Calculated properties

Calculations on CsDyZnTe3 [#63] with r2SCAN+rVV10, at 300 K with vibrations yield a volume at 300 K with vibrations by r2SCAN of 36.07 Å³ per atom. Measurements on it find a volume of 35.46 Å³/atom (153 K, diffraction).

Calculations on the (10-14) face of Sc2PS [#166] with DFT-r2SCAN yield a work function of 3.20 eV.

With DFT-HSE06, we obtain for GeSiTe3 [P-1] a calculated least direct gap of 1.67 eV.

With r2SCAN+U, we obtain for Mg2V4O9 [#9] a calculated least direct gap of 0.43 eV.